DFT results

formula	symmetry	case	method	remark	result	measured
SbCrO₃	R3c, no. 161	-	PBEsol+DMFT	-	maximum long-time d-shell magnetic moment in the paramagnetic phase 2.894 Bohr magnetons; largest unscreened (instantaneous) d-shell local moment 3.033 Bohr magnetons	-
Sr₃AsBr₃	Pm3̄m, no. 221	on the lattice of Sr3SbBr3	HISS	without LO-TO splitting	highest optical phonon frequency at Γ 128 cm⁻¹	-
CsBr₂	C2/m, no. 12	-	PET-OMat-S (machine-learned potential)	-	V/N 48 A^3/atom	-
HfPb₂OS₃	Immm, no. 71	on the lattice of Ba2HfOS3	DD-r²SCANH	-	calculated VBM–CBM gap 1.7 eV	-
CoPS	Pmn21	-	revTPSS	doubtful: the gap is so narrow that the bands may be crossed or inverted	calculated VBM–CBM gap 0.1 eV	CoPS (pyrite-type derivative, tetragonal): band gap 0.4 eV (298 K)
NaGeSb	P6₃mc, no. 186	-1% biaxial strain in the (0001) plane	r²SCAN	-	lowest zone-centre optic mode frequency (negative when imaginary) 32.96 cm⁻¹	-
Cu₂Sr	P6/mmm, no. 191	on the lattice of SrZn2	r²SCAN	without LO-TO splitting	highest optical phonon frequency at Γ 120 cm⁻¹	-
LaAgCdP2	P3m1	-	r²SCAN	-	electron effective mass m* 0.43 m₀	-
NbLaO₄	I4₁/a, no. 88	+3% uniaxial strain along [001], other dimensions held	HISS+SOC	-	calculated VBM–CBM gap 6.6 eV	NbLaO4 (C2/c): optical gap 4.35 eV (from a fit that allows for excitons, at an unstated temperature, by diffuse reflectance, on a powder)
CdLiSb	P6₃mc, no. 186	-	PET-OMat-S+D3(BJ) (machine-learned potential)	-	lowest zone-centre optic mode frequency (negative when imaginary) 43.14 cm⁻¹	-
Mo₃Zr₃C₄	C2, no. 5	-	PET-OMAD-S (machine-learned potential)	-	Hill shear modulus 105.5 GPa; modulus of elasticity (Hill average) 273.4 GPa; Voigt-Reuss-Hill Poisson ratio ν_VRH 0.295; polycrystalline longitudinal elastic wave velocity v_l 6.847 km/s; polycrystalline transverse sound velocity 3.689 km/s; elastic Debye temperature θ_D 520.7 K	-
Zn₄TiSc₃	P4/mmm, no. 123	-	MACE-MPA-0 (machine-learned potential)	without LO-TO splitting	highest optical phonon frequency at Γ 196 cm⁻¹	-
PbMnO₃	R3̄, no. 148	-	BLYP	-	net spin moment 0.0 μ_B/atom	-
K2SnH6	Fm-3m	-	GGA-PBEsol	-	lowest zone-centre optic mode frequency (negative when imaginary) 114.9 cm⁻¹	-
B₂NAs	I4̄2d, no. 122	on the lattice of B2NP	LAK	-	calculated lowest direct bandgap 2.928 eV	-
AlCuCa	P4/nmm, no. 129	-	GGA-PBEsol	without LO-TO splitting	highest optical phonon frequency at Γ 299 cm⁻¹	-